DFT results

formula & symmetry & case & theory & remark & result & lab value \\
\hline
LiBeAs & No. 129 & - & GW (G0W0@PBE) & - & theoretical minimum direct band gap 2.099 eV & - \\
K$_{2}$LiBiCl$_{6}$ & No. 123 & - & PBEsol+D3(BJ) & - & theoretical minimum direct band gap 1.343 eV & - \\
Ti$_{4}$CdAlC$_{2}$ & No. 187 & - & DFT (PBE) & - & electronic DOS in a window of about ±0.2 eV centered on the Fermi energy 0.533 states/eV per atom & - \\
PtPdSi$_{2}$ & No. 26 & (001) in-plane biaxial strain of +3% & DFT (PBEsol) & doubtful & E(ε) − E(0) 23.25 meV atom⁻¹ & - \\
WMo2ReS8 & Imm2 & +1.6% biaxial strain in the (010) plane & PBE+D3(BJ) & - & longest Mo–neighbour distance in the first coordination sphere 2.410 angstrom; strain perpendicular to the (010) plane -0.667 % & - \\
B2SbP & P-4m2 & - & HSE06@PBE & - & theoretical VBM–CBM gap 1.16 eV & - \\
orthorhombic MnCoSi & No. 62 & - & DFT (PBE) & - & ρ 6.591 g/cm3; average nearest-neighbor distance 2.342 angstrom; cell length a 5.718 angstrom; unit-cell edge length b 3.648 angstrom; lattice constant c 6.858 angstrom; ⟨d$_{NN}$⟩ (Mn site, 16-fold coordination) 2.783 angstrom & a = 5.863, b = 3.689, c = 6.859 Å (polycrystal, 295 K, X-ray diffraction, on the paper's own axes) \\
Pb$_{2}$CdF$_{6}$ & No. 139 & - & DFT (PBE) & - & average electron effective mass 0.45 m0 & - \\